DFT results

At the HSE06 level, zinc-blende AlP (F-43m) (remark: of the electrons alone, at long wavelengths) shows a refractive index of 2.69 and a birefringence of 0.000. In experiments on it, the refractive index is 2.99 (zinc-blende, at 500 nm).
At the HSEsol level, AlMnCu2 Heusler alloy shows a spin moment of Mn of 4.07 μB. Measurements on it find an ordered moment of 4 μB (Heusler, for Mn).
At the r2SCAN+U, with HSE06's ε∞ level, monoclinic nickel tungsten oxide shows a static permittivity of 14.6. As measured, it has a static permittivity of 13.3 (wolframite, ceramic, at microwave frequency).
According to r2SCAN+rVV10, 312 MAX phase Ti3GeC2 has a net moment of 0.00 μB per atom.
According to r2SCAN-L, cubic vanadium(III) nitride has a spin moment of V of 0.91 μB.
According to PBE, sphalerite zinc monoselenide has a highest phonon at Γ with LO-TO splitting of 235 cm⁻¹ and a LO phonon at Γ of 235 cm⁻¹. In the lab, ZnSe (F-43m) shows a zone-centre LO phonon of 31.7 meV.
At the PBE level, stibiocolumbite (NbSbO4) shows a volume of 14.3 Å³ per atom. In experiments on it, the volume is 13.47 Å³/atom (diffraction).
At the RPA level, cubic cobalt triphosphide (Im-3) (using the r²SCAN-relaxed structure) shows a bulk modulus of 149 GPa. Experimentally, it has a bulk modulus of 152 GPa (skutterudite).
According to revPBE, orthorhombic antimony dioxide (Pna21) has a theoretical band gap of 1.84 eV. In the lab, SbO2 (Pna21) shows a band gap of 3.26 eV (powder, UV-vis absorption at room temperature).
According to HSEsol, Reuss's bound, as under hydrostatic pressure, stibnite diantimony trisulfide has a bulk modulus of 21 GPa. In experiments on Sb2S3 (Pnma), the bulk modulus is 27.2 GPa (300 K, synchrotron powder XRD).
According to optB88-vdW, beta-sodium disulphide (P63/mmc) has an energy of formation of -0.97 eV per atom. As measured, Na2S2 (P63/mmc) has a formation enthalpy of -398 kJ/mol, or -1.03 eV/atom (powder, 298.15 K, experimental value quoted from the National Bureau of Standards tables).
At the rVV10 level, orthorhombic indium sesquitelluride (Imm2) shows a volume of 37.4 Å³ per atom. When In2Te3 (F-43m) is measured, the volume is 35.18 Å³/atom (diffraction).
According to vdW-DF2, chalcopyrite lithium indium ditelluride has a lattice constant a of 6.630 Å and a lattice constant c of 13.180 Å. Experimentally, it has a = 6.398, c = 12.46 Å.
According to LDA, ZrW2O8 (P213) has an isotropic shear modulus of 28.4 GPa, an isotropic Young's modulus of 78.2 GPa, an isotropic Poisson's ratio of 0.376, an elastic constant C11 of 157 GPa, an elastic constant C12 of 79.1 GPa and an elastic constant C13 of 79.1 GPa. In the lab, ZrW2O8 (P213) shows a C11 of 127.6 GPa (alpha, cubic, single crystal, 300 K, pulse-echo ultrasound) and a C12 of 75.5 GPa (0 K, resonant ultrasound).
According to B3LYP, monoclinic molybdenum(IV) oxide (P21/c) has a spin moment of Mo of 0.49 μB.
At the rev-vdW-DF2 level, monoclinic nickel diphosphide (C2/c) shows a volume of 14.7 Å³ per atom. As measured, it has a volume of 14.59 Å³/atom (diffraction).
At the HSEsol level, trigonal chromium heminitride (P-31m) shows a spin moment of Cr of 2.42 μB.
At the r2SCAN+rVV10 level, pyrite-type silicon diarsenide shows a volume of 18.3 Å³ per atom. In experiments on it, the volume is 18.21 Å³/atom (diffraction).
According to r2SCAN+D3, orthorhombic ZnTm2BaO5 (Pnma) has an energy of formation of -3.29 eV per atom.
According to r2SCAN, tetragonal dimercury difluoride (I4/mmm) has a volume of 18.5 Å³ per atom. As measured, it has a volume of 18.25 Å³/atom (diffraction).
At the PBEsol level, Pb4FeSb6S14 (P21/c) shows a volume of 22.6 Å³ per atom. Experiment gives it a volume of 24.27 Å³/atom (296 K, diffraction).
According to PBE0, NaCl-type strontium monoselenide has a highest phonon at Γ with LO-TO splitting of 202 cm⁻¹ and a LO phonon at Γ of 202 cm⁻¹. When SrSe (Fm-3m) is measured, the zone-centre LO phonon is 201 cm⁻¹.
According to vdW-DF3-opt2, chalcopyrite copper thiogallate (I-42d) has a theoretical band gap of 0.70 eV. When it is measured, the band gap is 2.43 eV (chalcopyrite, direct).
According to r2SCAN, monoclinic diarsenic tritelluride has a volume of 30.8 Å³ per atom. As measured, As2Te3 (C2/m) has a volume of 28.35 Å³/atom (300 K, diffraction).
According to PBE, tetragonal silver aluminum ditelluride (I-42d) has a volume of 31.4 Å³ per atom. In experiments on it, the volume is 29.31 Å³/atom (diffraction).
At the BLYP level, RbPb2Cl5 (P21/c) shows a volume of 37.5 Å³ per atom.
At the RPBE level, PbCrO4 (P21/c) (remark: it relaxed far from the starting structure) shows an energy of formation of -1.60 eV per atom. Experimentally, it has a formation enthalpy of -217.7 kcal/mol, or -1.573 eV/atom (298 K).
According to PBE, monoclinic tungsten(IV) oxide has a lattice constant a of 5.616 Å, a lattice constant b of 4.941 Å, a lattice constant c of 5.711 Å and a cell angle β of 120.79 degrees. Experimentally, it has a = 4.86, c = 2.77 Å (distorted rutile, rutile-type subcell of distorted structure, on the paper's own axes).
At the vdW-DF2 level, alpha-tristrontium phosphate shows a volume of 13.6 Å³ per atom. In experiments on Sr3(PO4)2 (R-3m), the volume is 12.69 Å³/atom (diffraction).
According to HSE06+D3, D022 TaPd3 (I4/mmm) has an energy of formation of -0.62 eV per atom. In experiments on it, the formation enthalpy is -144.4 kJ/mol (direct synthesis calorimetry at 1473 K).
At the optB86b-vdW level, perovskite KNiF3 (Pm-3m) shows a lattice constant a of 4.006 Å. As measured, KNiF3 (Pm-3m) has a = 4.013 Å (perovskite, cubic perovskite cell).
At the HSEsol level, zinc-blende carborundum shows a lattice constant a of 4.334 Å. In the lab, it shows a = 4.36 Å (3C, 300 K).